Simulation summary

## Al2BaTe4 (I422, #97), element: Ba
PBEsol, harmonic results
lowest Γ-point optical phonon frequency (PBEsol, negative if imaginary): 27 cm⁻¹
highest Γ-point phonon frequency without LO-TO splitting (PBEsol): 343 cm⁻¹
minimum phonon wavenumber over wave vectors that double the unit cell (DFT-PBEsol, negative when imaginary): 33 cm⁻¹
PBEsol minimum phonon frequency ω_min (negative if imaginary, otherwise set to 0): 0 cm⁻¹
ω_max (PBEsol phonons): 357 cm⁻¹
average phonon frequency (PBEsol): 141 cm⁻¹

## LuYbGdO4 (Cmc21, #36)
r2SCAN meta-GGA results
computed min. direct gap: 0.18 eV

## Cu2CsCl3 (Cmcm, #63)
r2SCAN meta-GGA results
mean atomic volume: 26 Å³ per atom
experiment: volume = 26.35 Å³/atom (diffraction)

## AlPtHfLi (F-43m, #216)
r2SCAN meta-GGA results
volumetric mass density: 10.88 g/cm³
cohesive energy of the solid: 5.25 eV/atom

## RuSnTe (Pmn21, #31)
r2SCAN meta-GGA results
heat of formation: -0.2 eV/atom

## VClF3 (Aea2, #41)
r2SCAN+rVV10 results
mean atomic volume: 16 Å³ per atom

## Cu3LiSi (P4/nmm, #129)
the RPA on formation and cohesion (on PBEsol's orbitals) results
cohesive energy in the random-phase approximation: 3.24 eV/atom
RPA formation energy: -0.15 eV/atom

## CoRh3 (Pm-3m)
r2SCAN meta-GGA results
volumetric mass density: 11.49 g/cm³
cohesive energy of the solid: 5.24 eV/atom
D(E_F): 0.98 per eV per atom

## Sc2Mg3Si3O12 (Pnma, #62)
r2SCAN meta-GGA results
volumetric mass density: 3.25 g/cm³
energy relative to competing phases: 18 meV per atom
cohesive energy of the solid: 6.32 eV/atom

## MgTl2F4 (I4/mmm, #139)
r2SCAN meta-GGA results
heat of formation: -2.7 eV/atom

## Ga6FeMnN8 (P3m1, #156)
r2SCAN meta-GGA results
heat of formation: -0.5 eV/atom

## Heusler Ni2ZrGa (Fm-3m)
r2SCAN meta-GGA results
volumetric mass density: 8.30 g/cm³
energy relative to competing phases: 66 meV per atom
cohesive energy of the solid: 5.00 eV/atom
D(E_F): 0.80 per eV per atom

## FeCuNa2O4 (P42/m, #84)
r2SCAN+U results
computed band gap: 1.0 eV

## Os2BaO6 (P-31m, #162)
HSE06 hybrid DFT results
heat of formation: -1.5 eV/atom

## KCo2TeO6 (P6322)
r2SCAN+rVV10 results
magnetization M: 0.0 μB/atom

## AlLi3S3 (C2, #5)
r2SCAN+rVV10 results
heat of formation: -1.5 eV/atom

## NaSe (P-6m2, #187)
HSE06 hybrid DFT results
computed band gap: 0.7 eV

## VBaO3 (P63/mmc, #194)
r2SCAN meta-GGA results
magnetization M: 0.0 μB/atom

## IrReV2 (Fm-3m, #225)
r2SCAN meta-GGA results
bulk modulus B_0: 276 GPa

## ReMnI2Cl4 (C2, #5)
r2SCAN+U results
maximum local magnetic moment: 4.48 μB
μ_0M_s: 0.00 T
ferromagnetic stabilization energy relative to the lowest competing magnetic order: -12 meV per magnetic atom

## CoO2H (Cmc21, #36)
r2SCAN+U+rVV10 results
heat of formation: -1.2 eV/atom

## CuLi3Cl4 (P-43m, #215)
r2SCAN meta-GGA results
heat of formation: -1.7 eV/atom

## V5F12 (C2)
r2SCAN+U results
volumetric mass density: 3.91 g/cm³

## MoZn7 (Fm-3m), no spin
r2SCAN meta-GGA results
mean atomic volume: 14 Å³ per atom